DFT results

HSE06 hybrid DFT predicts that CuCr2S2Te2 (space group Cm) (-2.25% biaxial strain in the (100) plane) has a largest spin moment on one atom of 3.198 μB.
Experiment gives MnTiO3 (R-3) an ordered moment of 4.6 μB (for Mn, neutron diffraction). r2SCAN meta-GGA predicts that pyrophanite (manganese titanate) has a largest spin moment on one atom of 4.435 μB.
PBE+U predicts that Mg6MnNiO8 (space group P4/mmm) has a largest spin moment on one atom of 4.570 μB.
PBE+U predicts that monoclinic Na4FeO3 (space group Cc) has a largest spin moment on one atom of 3.690 μB.
Experiment gives unstrained FeF2 (rutile, P42/mnm) an ordered moment of 3.93 μB (single crystal, for Fe, high-energy nonresonant magnetic x-ray diffraction). r2SCAN meta-GGA gives rutile FeF2 (space group P42/mnm) (+2% biaxial strain in the (001) plane) a largest spin moment on one atom of 3.683 μB, an energy relative to the unstrained cell of 3.014 meV/atom and a mean in-plane stress, positive in tension of 2.341 GPa.
r2SCAN meta-GGA gives Ni4TiSiO8 (space group F-43m) a largest spin moment on one atom of 1.633 μB.
DFT (PBE) gives orthorhombic Li2Mn3B2 (space group Pbam) a largest spin moment on one atom of 2.100 μB.
PBE+U predicts that orthorhombic MgEuLaCu11 (space group Pmc21) has a largest spin moment on one atom of 6.700 μB.
DFT (PBE) predicts that tetragonal V5SiBi2 (space group I4/mcm) has a largest spin moment on one atom of 0.000 μB.
PBE+U gives orthorhombic EuAuIn (space group Pnma) a largest spin moment on one atom of 6.750 μB.
DFT (PBE) gives rhombohedral MnSe (manganese selenide) (space group R-3m) (biaxially strained by +1% in the (0001) plane) a largest spin moment on one atom of 4.069 μB, an energy relative to the unstrained cell of 1.051 meV/atom and a mean in-plane stress, positive in tension of 1.127 GPa.
HSE06 hybrid DFT gives IrFeCTe (space group Pmn21) a largest spin moment on one atom of 2.631 μB.
r2SCAN meta-GGA gives tetragonal MgNiHfO4 (space group P4122) a largest spin moment on one atom of 1.660 μB.
In experiments on BiFeO3 (R3c) at ambient pressure, the ordered moment is 3.75 μB (for Fe). DFT (PBEsol) predicts that rhombohedral BiFeO3 (space group R3c) (at 7.5 GPa) has a largest spin moment on one atom of 3.617 μB.
DFT (PBEsol) gives tetragonal Sr2HfRuO6 (space group P4/mmm) (remark: not the ground state; doubtful) a largest spin moment on one atom of 0.651 μB.
DFT (PBEsol) predicts that cubic SnSrFeBiO6 (space group F-43m) (remark: not the ground state) has a largest spin moment on one atom of 2.373 μB.